Computed values

Ir₃Co₅P₄ [P4̄2m] by GGA-PBE => atomic volume 13 Å^3/atom
Hg₂GeO₄ [C2/c] by r²SCAN => atomic volume 15 Å^3/atom; vs expt.: Hg2GeO4 (Fddd): volume 14.35 Å³/atom (diffraction)
Zr₄Te₃ [C2/m] by r²SCAN+rVV10 => atomic volume 26 Å^3/atom
ZrPbSi₂O₈ [P2/c] by r²SCAN+rVV10 => atomic volume 13 Å^3/atom
NiAs-type BiPt by r²SCAN+rVV10 => atomic volume 23 Å^3/atom; vs expt.: volume 22.13 Å³/atom (diffraction)
BiPtSb [P2₁3] by r²SCAN+rVV10 => atomic volume 24 Å^3/atom
Ti₂HfB₂C₂ [R3m] by GGA-PBEsol => atomic volume 10 Å^3/atom
Ru₂TbGe₂ [I4/mmm] by r²SCAN => atomic volume 18 Å^3/atom; vs expt.: volume 17.55 Å³/atom (diffraction)
Cs3KCuCl5 [Imm2] by rev-vdW-DF2 => atomic volume 30 Å^3/atom
YSeCl [Pmmn] by r²SCAN+rVV10 => atomic volume 29 Å^3/atom
ZnInIO6 [P312] by r²SCAN+rVV10 => atomic volume 12 Å^3/atom
magnetoplumbite-type Al₁₂PbO₁₉ by r²SCAN => atomic volume 9 Å^3/atom
Os₃ReZrCe [P3̄m1] by GGA-PBE => atomic volume 18 Å^3/atom
Zr₂CH [P3m1] by r²SCAN => atomic volume 13 Å^3/atom
BPSe4 [I-4] by r²SCAN+rVV10 => atomic volume 23 Å^3/atom
kotulskite (PdTe) by r²SCAN => atomic volume 22 Å^3/atom; vs expt.: volume 21.17 Å³/atom (diffraction)